Compound; Space group; System; Functional; Remark; Result; experiment
Ge₂SiC₃; Cm; (010) face, 6.4 Å thick layer; LDA; doubtful: it includes the strain energy of another functional's geometry; specific surface energy 1.5 J/m2; -
BiLi₂AsO₆; R3; -; LDA; doubtful: the cell and its end members may not have kept one structure; formation energy referenced to the R3̄ phases of LiAsO₃ and LiBiO₃ 11.90 meV/atom; -
WIrO₅; Amm2; tantalum substitutional on tungsten, site fraction 1/4; revPBE; doubtful: it includes the strain energy of another functional's geometry; substitution energy E_sub -2.6 eV; -
Pb3GeSn2; P3m1; -; PET-OMAD-S (machine-learned potential); -; mean atomic volume 36 Å3/atom; -
Cu₂SO₄ (copper(I) sulfate); Fddd; ultrathin sheet, 1 monolayer; PBE0+D3(BJ)-ATM; -; computed minimum direct band gap 4.888 eV; -
FePd (iron palladium); R3̄m; (112̄0) face, 5.3 Å thick layer; PET-OMat-S (machine-learned potential); -; specific surface energy 1.7 J/m2; -
ordered GaSe₀.₅S₀.₅; P3m1; ultrathin sheet, 1 monolayer; SCAN; doubtful; E_vac − E_VBM 6.5 eV; -
AlGaO₃; Cc; phosphorus substitutional on oxygen (next to 1 Al and 2 Ga), site fraction 1/24; r2SCAN; doubtful; computed largest energy gap near the Fermi level 1.768 eV; AlGaO3 (alloy, R-3c): band gap = 6.45 eV (film, XPS energy-loss onset)
NbSSe; -; Te substituting for Se in a sheet, 1 in 12; PBEsol; doubtful; vacuum work function 5.6 eV; -
ordered InP₀.₅As₀.₅; P3m1; (112̄0) face, 8.4 Å thick layer; PBEsol; -; E_vac − E_VBM 5.3 eV; -
baddeleyite-type hafnium oxide; -; (001) face, 7.9 Å thick layer; HSE06@PBE; -; E_vac − E_VBM 8.4 eV; -
MgCa₂Li; Fm3̄m; -; r2SCAN; -; DOS near EF (about ±0.4 eV) 0.849 states/eV per atom; -